DFT results

When the beta-Ge3N4 (0001) surface (P6_3/m) (4.6 Å film) is calculated with PBE0@PBE, the electron affinity is 4.93 eV.

We ran DFT-PBE on the hexagonal Ga3PAs2 (10-10) surface (P6_3mc) (3.4 Å film) and found that its electron affinity is 3.44 eV.

We ran DFT-PBEsol on the trigonal HfLi2F6 (10-10) surface (P-31m) (8.6 Å film) and found that its electron affinity is 1.13 eV.

We ran DFT-r2SCAN on the (001) surface of Na2Be2O3 (P21/c) (9.8 Å film) and found that its electron affinity is 1.22 eV.

When a 2D sheet of hexagonal GaSe (P-6m2) (2 layers) is calculated with PBEsol+D3(BJ), the electron affinity is 3.82 eV. Measurements on GaSe (phase not stated) find an electron affinity of 3.35 eV.

We ran rSCAN on the rhombohedral Al2PSb (11-20) surface (R3m) (10.3 Å film) and found that its electron affinity is 4.62 eV.

We ran DFT-PBEsol on the (100) surface of SnGeO4 (P-421m) (4.6 Å film) and found that its electron affinity is 5.93 eV.

When the trigonal HgCd2SeTe2 (11-20) surface (P3m1) (4.5 Å film) is calculated with DFT-PBEsol, the electron affinity is 3.66 eV.

When the rhombohedral CdY4As4S (11-20) surface (R3m) (4.5 Å film) is calculated with DFT-PBE, the electron affinity is 3.98 eV.

When the Ge (1 1 1) surface (13.1 Å film, hydrogen-capped) is calculated with DFT-PBE, the electron affinity is 3.72 eV.

When a 2D sheet of orthorhombic PbSe (Cmcm) (4 layers) is calculated with PBE0@PBE, the electron affinity is 3.14 eV. Experimentally, PbSe (Fm-3m) has an electron affinity of 4.2 eV.

When a 2D sheet of monoclinic CrCl3 (1 layer) is calculated with HSE03, the electron affinity is 4.55 eV.

We ran r2SCAN+D3(BJ) on a (100) thin film of AlGaInAs3 (about 8 Å thick ({100} on the underlying tetragonal axes), with Sb for the outermost As) and found that its electron affinity is 3.97 eV.

We ran PBE+D3(BJ) on a (110) thin film of InAs (about 11 Å thick) and found that its electron affinity is 4.15 eV.

When the tetragonal SiS2 (1 1 0) surface (12.0 Å film) is calculated with PBEsol+D3(BJ), the electron affinity is 4.34 eV.

We ran DFT-r2SCAN on a 2D sheet of 3R-MoTe2 (1 layer) and found that its electron affinity is 3.81 eV. Measurements on MoTe2 (P63/mmc) find an electron affinity of 4.14 eV (film, 5.6 nm, UPS valence edge combined with the Tauc gap).

We ran DFT (LDA) on a sheet of 1T-HfS2 (P-3m1) (1 layer) and found that its electron affinity is 5.50 eV.

When the (11-20) surface of CdHg2SeTe2 (P3m1) (4.6 Å film) is calculated with DFT-r2SCAN, the electron affinity is 3.64 eV.

We ran DFT (LDA) on the rhombohedral GaInPAs (11-20) surface (R3m) (6.2 Å film) and found that its electron affinity is 4.90 eV.

When the orthorhombic ScLaO3 (0 0 1) surface (5.7 Å film) is calculated with DFT-PBE, the electron affinity is 2.03 eV.

We ran DFT-PBEsol on a sheet of Sn2Ge2Se3S5 (remark: doubtful) and found that its electron affinity is 5.66 eV.

We ran PW91 on the (100) surface of Pb5Se3Te2 (C2/m) (6.5 Å film) and found that its electron affinity is 4.25 eV.

We ran DFT-PBEsol on the (0001) surface of SnO2 (P3121) (10.4 Å film) and found that its electron affinity is 5.58 eV. Measurements on SnO2 (P42/mnm) find an electron affinity of 4.8 eV.

When the (010) surface of AlH3 (Pnnm) (7.3 Å film) is calculated with revPBE+D3(BJ) (remark: doubtful: the cells may differ in a second way, such as a distortion that only some of them made, so their differences needn't come from the stated change), the electron affinity is 3.88 eV.